* Cs<sub>2</sub>Pb<sub>2</sub>Cl<sub>3</sub>Br<sub>3</sub> (space group P-4m2): DFT-PBE heat of formation -1.5 eV atom⁻¹
* Cd3Zn3STe5 (space group Cm): DFT-PBEsol heat of formation -0.4 eV atom⁻¹
* Ba4Sb3 (space group I-43d): DFT-PBEsol heat of formation -1.0 eV atom⁻¹
* sodium tantalum oxide (NaTaO<sub>3</sub>) (space group R3c): DFT-r2SCAN heat of formation -2.9 eV atom⁻¹; vs lab value: NaTaO3 (orthorhombic perovskite, Pnma): formation enthalpy -1378 kJ/mol (powder, 298 K, oxide melt solution calorimetry with thermochemical cycle)
* titanium vanadium oxide (TiVO<sub>4</sub>) (space group I-4m2), relaxed from I-4m2: WC (remark: doubtful: it includes the strain energy of another functional's geometry) heat of formation -2.8 eV atom⁻¹
* Al<sub>4</sub>N<sub>3</sub>P (space group P3m1): PET-OMat-S (machine-learned potential) heat of formation -1.0 eV atom⁻¹
* NbMoIrAg (space group Pmm2): DFT-PBE (remark: doubtful: it includes the strain energy of another functional's geometry) heat of formation 0.1 eV atom⁻¹
* Cs<sub>2</sub>K<sub>3</sub>NaO<sub>2</sub>Te (space group P-4m2): DFT-r2SCAN heat of formation -1.1 eV atom⁻¹